DFT results

Cd5SSe3Te (space group R3m) (at 4 GPa) was studied in PET-OMAD-S (machine-learned potential) (remark: without LO-TO splitting), where its highest Γ-point phonon frequency equals 301 cm-1.
monoclinic Ba3MoO6 (space group No. 12) (-0.75% isotropic strain within the (001) plane) was studied in r2SCAN, where its maximum first-shell O–neighbour separation r_max equals 1.931 angstrom and its ε⊥ (normal to the (001) plane) equals 0.888 %.
rhombohedral Au3Cu2Sn (space group No. 155) was studied in HSE06 (remark: without LO-TO splitting), where its highest Γ-point phonon frequency equals 200 cm-1.
Within HSE06, orthorhombic PdPtSi2 (space group No. 26) (lattice parameters set to CoPtSi2 values) is found to have an average DOS within approximately ±0.2 eV of the Fermi level of 0.173 states/eV per atom.
Within LDA, Cd2HgS2Te (space group I-4m2) is found to have a C44 of 20.82 GPa, a Poisson's ratio (Hill) of 0.374, a longitudinal wave velocity of the polycrystalline aggregate of 3.523 km/s, a vt (polycrystal) of 1.582 km/s and a Debye temperature (elastic) of 176.3 K.
cubic Be4GaIr (space group No. 216) was studied in SevenNet-0+D3(BJ) (machine-learned potential), where its G_VRH equals 75.08 GPa, its E_VRH equals 200.8 GPa, its C11 equals 305.4 GPa, its C12 equals 155.1 GPa, its C44 equals 75.05 GPa and its Poisson's ratio (Hill) equals 0.337.
monoclinic BaCl2HgO2Sn (space group No. 8) was studied in PBEsol (remark: without LO-TO splitting), where its highest Γ-point phonon frequency equals 557 cm-1.
orthorhombic CuP (space group No. 63) was studied in LDA (remark: doubtful), where its average DOS within approximately ±0.2 eV of the Fermi level equals 0.391 states/eV per atom and its average band velocity magnitude at EF equals 6.948 10⁵ m/s.
W2TaMo3 (space group P2/m) (on the lattice of Ti2TaMo3) was studied in PBEsol, where its electron-phonon mass enhancement parameter λ equals 0.265 and its electron mean free path at 300 K equals 18.50 nm.
Within r2SCAN+D3(BJ)-ATM, orthorhombic Al4CO4 (aluminium tetraoxycarbide) (space group No. 36) (+1% [010] uniaxial strain) is found to have an ε(0) of 6.
Within r2SCAN, tetragonal Br5Cs2HfI (space group No. 107) (-1% [110] uniaxial strain) is found to have a mean lateral strain ε_lat of 0.348 %.
Within PBEsol, NaGaAsH (space group P3m1) (remark: doubtful) is found to have a mean electronic dielectric constant ε∞ of 8.646 and an isotropically averaged refractive index n(λ → ∞) of 2.941.
ZnHgPb2O6 (space group R3) was studied in r2SCAN, where its atomic volume equals 13 Å³/atom.
Mg2SiO4 (space group Fd-3m) (+3% uniaxial strain along [111]) was studied in LDA, where its ΔE vs. the undeformed cell equals 7.943 meV atom⁻¹ and its axial stress under uniaxial loading (tensile positive) equals 9.756 GPa.
Within WC, rhombohedral La2O6SnSr (space group No. 148) (-3% [11-20] uniaxial strain) is found to have an atomic volume of 16 Å³/atom.
Within r2SCAN, rhombohedral perovskite lanthanum aluminium oxide (-1.2% [1-100] uniaxial strain) is found to have a softest optical mode frequency at q = 0 (negative if unstable) of 49.63 cm-1, an average κL at 300 K of 11.37 W/m-K and a directionally averaged lattice thermal conductivity at 300 K without isotope scattering of 11.38 W/m-K. In experiments on unstrained LaAlO3 (R-3c), the thermal conductivity is 11.5 W/(m K) (295 K, dc heated bar).
Within AK13, rhombohedral B2BaHfO6 (space group No. 148) (remark: doubtful) is found to have a mh* (harmonic average over directions) of 5.651 m0.
monoclinic Ca5SSeTe3 (space group No. 8) was studied in PBEsol (remark: without LO-TO splitting), where its highest Γ-point phonon frequency equals 225 cm-1.
Within r2SCAN+D3(BJ)-ATM, tetragonal CsNaO4Os (space group No. 82) (remark: doubtful: it includes the strain energy of another functional's geometry) is found to have a formation energy per atom of -1.5 eV atom⁻¹.
Within r2SCAN, orthorhombic As3In5O2S (space group No. 25) is found to have a formation energy per atom of -0.7 eV atom⁻¹.
Hg4MgS5 (space group R3m) was studied in r2SCAN, where its softest optical mode frequency at q = 0 (negative if unstable) equals 18.66 cm-1 and its 300 K lattice thermal conductivity (LTC) transverse to the c axis equals 1.607 W/m-K.
hexagonal BaCuP (space group No. 194) was studied in PET-MAD-S 1.6 (machine-learned potential), where its atomic volume equals 23 Å³/atom.
Within MACE-MPA-0 (machine-learned potential), tetragonal Ac2O4Zn (space group No. 139) is found to have a bulk elastic modulus of 127 GPa.
triclinic BaO3Sb (space group No. 2) was studied in HSE06, where its G_VRH equals 25.23 GPa, its E_VRH equals 71.30 GPa, its max. Γ phonon freq. (computed cell) equals 645.9 cm-1, its Poisson's ratio (Hill) equals 0.413, its longitudinal wave velocity of the polycrystalline aggregate equals 5.036 km/s and its vt (polycrystal) equals 1.937 km/s.